Computed values

PBE gives a Zr atom occupying a Ta lattice site (Zr_Ta) (site 1 of 2) in monoclinic LaYTa2O8 (P2, No. 3) (1 of 4 replaced) a length of lattice vector a of 5.262 Å, a b-axis lattice constant of 5.660 Å, a unit-cell parameter c of 5.451 Å, a doped-site bond distance d_avg, averaged over the 6 nearest neighbours of 2.131 Å and an atomic volume change ΔΩ/Ω0 of 0.702 %.
When Ti8C5 (R-3m) is measured, a = 6.115, c = 14.9 Å (trigonal ordered). PBE predicts that rhombohedral Ti8C5 (R-3m, No. 166) has a length of lattice vector a of 6.133 Å and a unit-cell parameter c of 14.87 Å.
PBE gives an In atom occupying a Ga lattice site (In_Ga) (site 2 of 5) in monoclinic Ga5AlN6 (Cm, No. 8) (1 of 20 replaced) a length of lattice vector a of 16.72 Å, a b-axis lattice constant of 3.218 Å, a unit-cell parameter c of 5.232 Å, a doped-site bond distance d_avg, averaged over the 4 nearest neighbours of 2.124 Å and an atomic volume change ΔΩ/Ω0 of 1.387 %.
PBE gives a C atom occupying a N lattice site (C_N) (next to 1 Al and 5 Sc) in monoclinic Sc5AlN6 (C2/m, No. 12) (doped with 8.33% carbon) a length of lattice vector a of 16.41 Å, a b-axis lattice constant of 3.158 Å, a unit-cell parameter c of 5.480 Å, a doped-site bond distance d_avg, averaged over the 6 nearest neighbours of 2.241 Å and an atomic volume change ΔΩ/Ω0 of 0.970 %.
LDA gives orthorhombic TiSiO4 (Cmmm, No. 65) a length of lattice vector a of 6.194 Å, a b-axis lattice constant of 6.242 Å and a unit-cell parameter c of 2.770 Å.
LDA gives rhombohedral ZrTiN2 (R-3m, No. 166) a length of lattice vector a of 3.088 Å and a unit-cell parameter c of 15.08 Å.
PBEsol predicts that Al substituting for Si (site 1 of 3) in SnSiC2 (P3m1) (1 in 9) has a length of lattice vector a of 3.333 Å, a unit-cell parameter c of 16.42 Å, a doped-site bond distance d_avg, averaged over the 4 nearest neighbours of 2.075 Å and an atomic volume change ΔΩ/Ω0 of 0.744 %.
PBE+D3(BJ) gives a Cl atom occupying a Br lattice site (Cl_Br) (next to 3 Pb) in trigonal Pb2SnBr2I4 (P3m1, No. 156) (1 of 8 replaced) a length of lattice vector a of 4.484 Å, a unit-cell parameter c of 20.12 Å, a doped-site bond distance d_avg, averaged over the 3 nearest neighbours of 2.926 Å and an atomic volume change ΔΩ/Ω0 of -0.463 %.
PBE predicts that AgFeAs (P4/nmm) has a length of lattice vector a of 3.908 Å, a unit-cell parameter c of 6.119 Å, a density of 8.479 g/cc, an average nearest-neighbor distance ⟨dNN⟩ of 2.450 Å and a minimum nearest-neighbour distance of 2.352 Å.
When ZnTe (P63mc) is measured, a = 4.31, c = 7.09 Å (hexagonal high-temperature form, high-temperature form, above 430 C). When ZnTe (zincblende, F-43m) is measured, the density is 5.636 g/cm³. LDA predicts that wurtzite ZnTe (P6_3mc, No. 186) has a length of lattice vector a of 4.234 Å, a unit-cell parameter c of 6.978 Å, a density of 5.915 g/cc, an average nearest-neighbor distance ⟨dNN⟩ of 2.600 Å and a minimum nearest-neighbour distance of 2.600 Å.
PBE gives a Ga atom occupying a Si lattice site (Ga_Si) in tetragonal Nb4FeSi (P4/mcc, No. 124) (1 of 4 replaced) a length of lattice vector a of 6.179 Å, a unit-cell parameter c of 5.102 Å, a doped-site bond distance d_avg, averaged over the 10 nearest neighbours of 2.703 Å and an atomic volume change ΔΩ/Ω0 of 0.693 %.
PBE gives rhombohedral ScInAl2N4 (R-3m, No. 166) a length of lattice vector a of 3.079 Å and a unit-cell parameter c of 30.24 Å.
rVV10 predicts that a Ge atom occupying a Sb lattice site (Ge_Sb) in hexagonal SbNbS4 (P-6m2, No. 187) (doped with 11.1% germanium) has a length of lattice vector a of 3.496 Å, a unit-cell parameter c of 12.23 Å, a doped-site bond distance d_avg, averaged over the 6 nearest neighbours of 2.530 Å and an atomic volume change ΔΩ/Ω0 of -1.127 %.
PBE gives Fe2CoNiB4 (Pm) a length of lattice vector a of 3.973 Å, a b-axis lattice constant of 2.984 Å and a unit-cell parameter c of 5.321 Å.
PBEsol predicts that a Cd atom occupying a Li lattice site (Cd_Li) (next to 6 Ag, 2 Li and 4 Sn) in orthorhombic Li3Ag3Sn2 (Pmmm, No. 47) (1 of 12 replaced) has a length of lattice vector a of 4.150 Å, a b-axis lattice constant of 4.246 Å, a unit-cell parameter c of 8.025 Å, a doped-site bond distance d_avg, averaged over the 12 nearest neighbours of 2.964 Å and an atomic volume change ΔΩ/Ω0 of 1.201 %.
PBEsol predicts that tetragonal SnSi2Ge3 (I-4m2, No. 119) has a length of lattice vector a of 4.053 Å and a unit-cell parameter c of 17.22 Å.
PBE predicts that orthorhombic Nb2W3Mo2 (Fmm2, No. 42) has a length of lattice vector a of 3.201 Å, a b-axis lattice constant of 4.532 Å and a unit-cell parameter c of 31.93 Å.
As measured, B2O3 (amorphous) has a density of 1.84 g/cm³ (commercial glass, from specific gravity). r²SCAN+rVV10 predicts that rhombohedral B2O3 (R-3c, No. 167) has a length of lattice vector a of 4.359 Å, a unit-cell parameter c of 17.50 Å, a density of 2.408 g/cc, an average nearest-neighbor distance ⟨dNN⟩ of 1.368 Å and an average layer-to-layer distance of 2.917 Å.
PBE predicts that NiCuAl3 (P3m1) has a length of lattice vector a of 4.112 Å and a unit-cell parameter c of 4.915 Å.
PBEsol predicts that Cd substituting for In in InAs (I-4m2) (under -3% of biaxial strain in the (001) plane, 12.5% Cd) has a length of lattice vector a of 4.175 Å, a unit-cell parameter c of 6.272 Å, a doped-site bond distance d_avg, averaged over the 4 nearest neighbours of 2.581 Å and an atomic volume change ΔΩ/Ω0 of -0.258 %.
PBE predicts that monoclinic AgCu2Sn (P2_1/m, No. 11) has a length of lattice vector a of 4.995 Å, a b-axis lattice constant of 4.493 Å, a unit-cell parameter c of 5.807 Å, a density of 9.018 g/cc, an average nearest-neighbor distance ⟨dNN⟩ of 2.688 Å and an angle β between the conventional lattice vectors a and c of 91.66 °.
In experiments on CrB (Cmcm), a = 2.967, b = 7.868, c = 2.931 Å (Guinier-Hägg X-ray diffraction, on the paper's own axes) and the density is 6.15 g/cm³. PBE gives orthorhombic CrB a length of lattice vector a of 2.924 Å, a b-axis lattice constant of 7.835 Å, a unit-cell parameter c of 2.913 Å, a density of 6.250 g/cc, an average nearest-neighbor distance ⟨dNN⟩ of 1.966 Å and a minimum nearest-neighbour distance of 1.773 Å.
PBE gives an Au atom occupying a Pt lattice site (Au_Pt) in orthorhombic PtAgCuIn (Pmmm, No. 47) (doped with 12.5% gold) a length of lattice vector a of 3.986 Å, a b-axis lattice constant of 3.998 Å, a unit-cell parameter c of 4.197 Å, a doped-site bond distance d_avg, averaged over the 12 nearest neighbours of 2.904 Å and an atomic volume change ΔΩ/Ω0 of 0.773 %.
PBE predicts that a Cl atom occupying a B lattice site (Cl_B) in AlB2-type YB2 ((0001)-oriented, in-plane biaxial strain of -1%, 1 of 16 sites doped) has a length of lattice vector a of 3.263 Å, a unit-cell parameter c of 3.948 Å, a doped-site bond distance d_avg, averaged over the 3 nearest neighbours of 2.403 Å and an atomic volume change ΔΩ/Ω0 of 1.906 %.
PBE gives a P atom occupying a Sn lattice site (P_Sn) (next to 4 Si) in trigonal Si3GeSn2 (P3m1, No. 156) (doped with 12.5% phosphorus) a length of lattice vector a of 4.145 Å, a unit-cell parameter c of 10.10 Å, a doped-site bond distance d_avg, averaged over the 4 nearest neighbours of 2.393 Å and an atomic volume change ΔΩ/Ω0 of -3.192 %.
r2SCAN predicts that Mg3CdZn2O6 (P3m1) has a length of lattice vector a of 3.299 Å and a unit-cell parameter c of 15.95 Å.
r2SCAN predicts that Au substituting for Cu in Ag2CuSn (Pmm2) (25% Au) has a length of lattice vector a of 4.675 Å, a b-axis lattice constant of 5.999 Å, a unit-cell parameter c of 5.052 Å, a doped-site bond distance d_avg, averaged over the 12 nearest neighbours of 2.952 Å and an atomic volume change ΔΩ/Ω0 of 2.248 %.
PBE predicts that As substituting for Ge (next to 1 Ge and 3 Si) in GeSi3 (P3m1) (1 in 9) has a length of lattice vector a of 3.900 Å, a unit-cell parameter c of 19.41 Å, a doped-site bond distance d_avg, averaged over the 4 nearest neighbours of 2.474 Å and an atomic volume change ΔΩ/Ω0 of 0.164 %.
r2SCAN predicts that a P atom occupying a C lattice site (P_C) in orthorhombic LiC (Immm, No. 71) (1 of 16 replaced) has a length of lattice vector a of 3.625 Å, a b-axis lattice constant of 4.896 Å, a unit-cell parameter c of 5.418 Å, an average nearest-neighbor distance at the doped site of 1.623 Å and an atomic volume change ΔΩ/Ω0 of 3.497 %.
In experiments on NiFe (tetrataenite, P4/mmm), the density is 8.275 g/cm³ (calculated from cell). PBEsol gives rhombohedral NiFe (R-3m, No. 166) a length of lattice vector a of 2.473 Å, a unit-cell parameter c of 12.21 Å, a density of 8.820 g/cc, an average nearest-neighbor distance ⟨dNN⟩ of 2.473 Å and a minimum nearest-neighbour distance of 2.473 Å.
PBEsol predicts that a Sb atom occupying a Ge lattice site (Sb_Ge) in orthorhombic Pd2GeSi (Pmn2_1, No. 31) (with 25% antimony and -3% equibiaxial strain parallel to (010) in the ordered crystal's frame) has a length of lattice vector a of 3.330 Å, a b-axis lattice constant of 6.139 Å, a unit-cell parameter c of 5.986 Å, a doped-site bond distance d_avg, averaged over the 8 nearest neighbours of 2.769 Å and an atomic volume change ΔΩ/Ω0 of 3.213 %.
r2SCAN gives a Ga atom occupying a Cd lattice site (Ga_Cd) in monoclinic Mg2Cd2SeTe3 (C2, No. 5) (1 of 8 replaced) a length of lattice vector a of 14.27 Å, a b-axis lattice constant of 6.389 Å, a unit-cell parameter c of 6.390 Å, a doped-site bond distance d_avg, averaged over the 4 nearest neighbours of 2.770 Å and an atomic volume change ΔΩ/Ω0 of -0.081 %.